First-principles data

crystal, space group, case, method, remark, calculated band gap Eg [eV], observed
zinc-blende CdS, F-43m, -, revM06, -, 3.4, "band gap = 2.5 eV (cubic, direct)"
tetragonal MgZn2O3, I-4m2, +1% biaxial strain in the (001) plane, LDA, -, 1.6, "MgZn2O3 (alloy, P63mc): band gap = 3.99 eV (film, optical transmission)"
orthorhombic AgSn2, Pnnm, -, HSE06, -, 0.0, -
Na2CdSnSe4, I-4, -, PBEsol, -, 1.3, -
orthorhombic TiWPtAl3, Amm2, -, HISS, -, 0.0, -
tetragonal Mo5NbRh2, P-4m2, -, HSE06, -, 0.0, -
YRh2B2C, Fmmm, -, HSE06, -, 0.0, -
BaSrLaCa3, I4/mmm, -, optB88-vdW, -, 0.0, -
Ru2NiAl3, P-3m1, at 7.5 GPa, r²SCAN, -, 0.0, -
orthorhombic Al2SSe2, Imm2, -, HSE06, -, 3.3, -
orthorhombic Ba2Mg2SeS3, Pmm2, -1% uniaxial strain along [001], WC, -, 2.1, -
vacancy-ordered double perovskite cesium hexabromozirconate, -, -, evGW0@r²SCAN, -, 5.5, "Cs2ZrBr6 (Fm-3m): optical gap = 3.76 eV (nanostructure, UV-visible absorption onset)"
trigonal HfZrSnSe6, P312, -, rVV10, -, 0.0, -
trigonal PdHgS2, P3m1, on the lattice of PtHgS2, GW (G0W0@HSE06), -, 0.9, -
hexagonal Sc3In, -, -, HISS, -, 0.0, -
CaLa2Zn, P4/mmm, -, WC, -, 0.0, -
cubic CdRhNiIn, F-43m, -, HSE06, -, 0.0, -
monoclinic VGe, Cm, at 3 GPa, HSE06, -, 0.0, -
trigonal ordered CdSe0.5Te0.5, P3m1, -, LDA, doubtful: the gap is so narrow that the bands may be crossed or inverted, 0.1, -
monoclinic InGa2N2Sb, Cm, -, N12-SX, -, 0.0, -
monoclinic Mg6Te5S, Pm, -, HSE06, -, 2.8, -
Rb2NaInF6, I4/m, -, HISS+SOC, -, 8.9, -
cubic LiSr4B3N6, Im-3m, -, HSE06, -, 3.2, -
ZrWGeSi3, P4mm, on the lattice of TaWGeSi3, r²SCAN, -, 0.0, -